Calculated properties

Hf3SnO8 (Immm, #71) by r2SCAN+rVV10 => volume per atom 12.4 Å^3/atom
CaPr2Si2 (P4/mbm, #127) by r²SCAN => volume per atom 26.7 Å^3/atom
Ge3TeSe2 (C2/m, #12) by r2SCAN+rVV10 => volume per atom 25.5 Å^3/atom
NdGaTe2 (R-3m, #166) by r2SCAN+rVV10 => volume per atom 32.3 Å^3/atom
Y3ScO6 (Ia-3, #206) by r²SCAN => volume per atom 14.1 Å^3/atom
Mg2In2Se4S (P-3m1) by vdW-DF3-opt2 => volume per atom 25.0 Å^3/atom
K2LiGaAs2 (Cmce, #64) by r²SCAN => volume per atom 24.7 Å^3/atom [observed: volume 24.63 Å³/atom (diffraction)]
pyrite-type CdSe2 by r²SCAN => volume per atom 24.8 Å^3/atom
Zr5Al3 (I4/mcm) by r²SCAN => volume per atom 20.7 Å^3/atom
TaMn (Pm-3m, #221) by r²SCAN => volume per atom 14.1 Å^3/atom
CaZrAs2 (R-3m, #166) by r²SCAN => volume per atom 23.1 Å^3/atom
CuCd2GaTe4 (I-42m) by HSEsol => volume per atom 30.2 Å^3/atom
CuPdS2 (C2/m) by r²SCAN => volume per atom 17.6 Å^3/atom
Hf2MnIr (Fm-3m, #225) by r²SCAN => volume per atom 16.5 Å^3/atom
ThPt2 (I4/mmm, #139) by r²SCAN => volume per atom 21.1 Å^3/atom
SrFeSbO5 (Pbam, #55) by r2SCAN+U => volume per atom 13.2 Å^3/atom